First-principles data

GeBi2Te4 [R3m] (R3m configuration, 30% heteroatomic pairs) was studied in GFN1-xTB (tight binding), where its volume per atom equals 28 Å³ per atom. Measurements on GeBi2Te4 (R-3m) find a volume of 29.61 Å³/atom (diffraction).
the barium scandium rhodium oxide BaScRhO6 [P-31c] ((0001)-plane biaxial strain: -1%) was studied in r2SCAN (remark: doubtful: the average over energy may be far from the value at the Fermi level itself, and can even change the other way), where its N(E) within ~0.4 eV of EF equals 0.591 states/eV per atom and its spin polarization around the Fermi energy equals 30.11 %.
Within HSE06, the potassium samarium oxide KSmO2 [R-3m] is found to have a largest atomic spin magnetic moment of 5.003 Bohr magnetons.
Within WC, ZrCo5 intermetallic [Cmmm] (remark: doubtful: it includes the strain energy of another functional's geometry) is found to have a ΔE relative to F-43m of 70.12 meV atom⁻¹.
Within HSE06@PBE, ordered Cd0.5Zn0.5S [P-4m2] ((110)-plane biaxial strain: -0.8%) is found to have a calculated minimum vertical band gap of 2.492 eV.
Within SevenNet-l3i5 (machine-learned potential), the lead cadmium tin selenide PbCd2SnSe4 [Pmmm] is found to have a volume per atom of 26 Å³ per atom.
SmFe2C2 [I4/mmm] was studied in PBEsol+DMFT, where its max. long-lived d moment (PM state) equals 0.132 Bohr magnetons, its maximum equal-time d-shell moment equals 1.690 Bohr magnetons and its quasiparticle mass enhancement equals 1.207.
Ti2GeN [P63/mmc] was studied in SevenNet-l3i5 (machine-learned potential), where its second-order elastic constant C44 equals 64.99 GPa, its ν (Hill average) equals 0.304, its polycrystalline P-wave velocity equals 6.636 km s⁻¹, its shear sound speed (polycrystalline) equals 3.518 km s⁻¹ and its elastic Debye temperature θD equals 498.8 K.